We ran r2SCAN on CdMn$_{2}$P$_{2}$ (P$\bar{3}$m1, trigonal) and found that its magnetic moment per atom is 0.0 μB/atom. When Fe$_{4}$MnS$_{7}$ (C2, monoclinic) is calculated with r2SCAN, the cell volume per atom is 21 Å³/atom. When Ca$_{6}$MoO$_{12}$W (P$\bar{1}$, triclinic) is calculated with r2SCAN, the magnetic moment per atom is 0.0 μB/atom. We ran r²SCAN+U on erbium nickelate perovskite (P2$_{1}$/c, monoclinic) and found that its E$_{form}$ is -2.6 eV atom⁻¹. We ran r2SCAN on FeNa$_{2}$O$_{6}$Te (P2$_{1}$/c, monoclinic) and found that its mass density is 5.07 g/cm^3, its decomposition energy (negative if stable) is 68 meV/atom and its crystal binding energy relative to isolated atoms is 4.06 eV atom⁻¹. When VW2ReB4 (Pmm2) is calculated with r2SCAN, the bulk modulus is 345 GPa. We ran rev-vdW-DF2 on aluminium oxyiodide (Pmmn, orthorhombic) and found that its E$_{form}$ is -1.9 eV atom⁻¹. We ran r²SCAN+U on BBa$_{3}$O$_{6}$V (P2$_{1}$, monoclinic) and found that its magnetic moment per atom is 0.0 μB/atom. When InRu$_{2}$W (Fm$\bar{3}$m, cubic) is calculated with r2SCAN, the E$_{form}$ is 0.1 eV atom⁻¹. We ran r2SCAN on Ca2MnCuSi2 (P-4m2) and found that its cell volume per atom is 20 Å³/atom. We ran vdW-DF3-opt2 on vacancy-ordered double perovskite Cs2SnBr6 (Fm-3m) and found that its calculated band gap E$_{g}$ is 1.0 eV. We ran r²SCAN+rVV10 on KNaO$_{6}$Sb$_{2}$ (I$\bar{4}$2m, tetragonal) and found that its calculated band gap E$_{g}$ is 1.0 eV. When Na2ZnCl4 (Fd-3m) is calculated with r2SCAN, the mass density is 2.57 g/cm^3, the decomposition energy (negative if stable) is 22 meV/atom and the crystal binding energy relative to isolated atoms is 3.05 eV atom⁻¹. We ran r²SCAN+rVV10 on Be2As2O7 (R-3) and found that its calculated band gap E$_{g}$ is 4.7 eV. Experiment gives ScAs (Fm-3m) a volume of 20.39 Å³/atom (diffraction). When scandium monoarsenide (P6$_{3}$/mmc, hexagonal) is calculated with PBE, the cell volume per atom is 21 Å³/atom. When AsBaGeIr$_{2}$ (I4mm, tetragonal) is calculated with r2SCAN, the cell volume per atom is 22 Å³/atom.